Relaxed structures from a DFT study of interstitial Cu in Ta3N5 (Cmcm)

They can include metastable forms and reference structures, such as a clean host or a free molecule. Learned potentials proposed many of the starting structures, and made any amorphous part.

A periodic cell (CuN50Ta30, charge +3), relaxed in DD-RSH-CAM with forces of up to 0.14 eV/Å left:
81
Lattice="0 -10.2616 0 0 0 10.2984 -9.6807 -5.1308 0" pbc="T T T"
Ta -7.738 -11.667 0.617
Ta -3.86 -11.718 0.619
Ta -9.66 -6.538 0.618
Ta -5.803 -6.519 0.601
Ta -1.914 -6.52 0.597
N -9.679 -12.279 0.761
N -5.803 -12.282 0.761
N -7.725 -7.15 0.768
N -3.861 -7.14 0.774
N -1.92 -2.018 0.764
N -9.664 -14.946 1.218
N -7.744 -9.815 1.221
N -3.867 -9.813 1.226
N -5.772 -4.684 1.205
N -1.953 -4.682 1.204
Ta -1.926 -3.176 2.549
N -3.863 -2.46 2.547
Ta -9.655 -13.432 2.556
N -7.729 -12.743 2.577
Ta -7.763 -8.3 2.56
Ta -3.871 -8.242 2.575
N -5.803 -7.578 2.59
N -1.922 -7.574 2.588
Ta -5.816 -3.176 2.552
N 0 -2.479 2.583
N -7.693 -9.819 3.929
N -3.847 -9.776 3.902
N -0.017 -9.815 3.927
N -5.893 -4.704 3.917
N -1.823 -4.7 3.914
N -9.653 -12.274 4.386
N -5.761 -12.315 4.409
Ta -3.858 -11.588 4.42
N -3.863 -7.155 4.409
N -7.752 -7.142 4.386
Ta -5.845 -6.566 4.445
Ta -1.871 -6.563 4.435
N -1.966 -2.052 4.415
Ta -7.722 -11.66 4.527
Ta -9.674 -6.527 4.521
Ta -5.878 -3.755 5.722
Ta -1.843 -3.747 5.72
Ta -9.678 -14.066 5.764
Ta -7.72 -8.933 5.763
Ta -3.859 -8.901 5.772
N -7.757 -13.436 5.917
N -9.639 -8.308 5.913
N -5.796 -8.323 5.932
N -1.914 -8.312 5.936
N -3.861 -3.558 6.056
N -3.87 -10.843 6.28
N -7.742 -10.78 6.354
N -9.673 -5.651 6.355
N -5.774 -5.635 6.376
N -1.958 -5.632 6.372
Cu -3.863 -5.527 6.663
N -3.858 -7.513 7.554
N -9.631 -13.013 7.739
N -5.794 -12.955 7.714
Ta -7.709 -12.282 7.731
N -7.766 -7.875 7.731
Ta -9.672 -7.15 7.732
N -1.921 -2.688 7.708
Ta -3.848 -12.249 7.772
Ta -5.874 -7.201 7.766
Ta -1.833 -7.201 7.767
N -7.737 -10.773 9.088
N -3.849 -10.752 9.071
N -9.656 -5.642 9.09
N -5.844 -5.636 9.077
N -1.872 -5.634 9.074
N -7.729 -13.441 9.543
N -9.667 -8.312 9.541
N -5.77 -8.331 9.493
N -1.949 -8.327 9.495
N -3.857 -3.154 9.536
Ta -9.655 -14.057 9.68
Ta -7.748 -8.93 9.685
Ta -5.816 -3.771 9.668
Ta -1.907 -3.772 9.668
Ta -3.862 -8.938 9.796
